Simulation summary

## orthorhombic Be2 Mg2 S1 Te3 in Pmm2
DFT-PBEsol results
bulk modulus: 52 GPa

## t-hafnium(IV) oxide
GW (G0W0 from r2SCAN) results
computed bandgap energy: 6.48 eV
experiment: HfO2 (P21/c): band gap 5.9 eV